crystal, method, V/N [Å³ per atom], lab value
alpha-cesium lead bromide, r2SCAN, 41.9, volume 40.45 Å³/atom (diffraction)